DFT results

- CuCr2S4 (Fd-3m): DFT-r2SCAN density 4.13 g/cc, energy above the lowest-energy combination of other phases -61 meV atom⁻¹, cohesive energy E$_c$ 4.13 eV atom⁻¹, density of states at the Fermi level 0.28 per eV per atom
- primitive tetragonal YRh$_4$B$_4$: DFT-r2SCAN volume 12 Å³ per atom [observed: volume 11.59 Å³/atom (diffraction)]
- MnFeAl12 (Amm2): DFT-r2SCAN formation energy -0.1 eV atom⁻¹
- L12-ordered Fe$_3$Pt, double counting: fixed, bands: r2scan, kelvin: 600: r2SCAN+DMFT at 600 K with a fixed double counting share of the density of states projected onto magnetic ions at the poorer gap edge in dynamical mean-field theory (0 if there is no gap or a wide band sets it) 0.00 %
- Ti$_2$Al (P6$_3$/mmc): DFT-r2SCAN volume 16 Å³ per atom
- MnCo$_3$Ga$_4$ (P4/mmm): DFT-r2SCAN density 8.69 g/cc, energy above the lowest-energy combination of other phases 41 meV atom⁻¹, cohesive energy E$_c$ 3.76 eV atom⁻¹, density of states at the Fermi level 0.37 per eV per atom
- V$_{12}$FeGa$_3$ (Pmmm): r2SCAN+DMFT at 600 K with a fixed double counting share of the density of states projected onto magnetic ions at the poorer gap edge in dynamical mean-field theory (0 if there is no gap or a wide band sets it) 0.00 %, DMFT average long-lived local moment per Fe atom 0.11 Bohr magnetons
- delta′-Ti$_2$N, (100) slab: DFT-r2SCAN surface energy 2.0 J m⁻²
- Ruddlesden-Popper Ba2ZrO4 (I4/mmm): DFT-HSE06 formation energy -3.2 eV atom⁻¹
- Cs2KAsBr6 (Fm-3m): AFQMC on cohesion (with the RPA's size correction) AFQMC atomization energy per atom 2.813 eV atom⁻¹, correlation share of E$_{coh}$ 41 %
- BaSnTeO$_6$ (P312): DFT-r2SCAN volume 16 Å³ per atom
- Na$_2$MgGeTe$_4$ (I$\bar{4}$2m): DFT-HSE06 computed band-gap energy 0.9 eV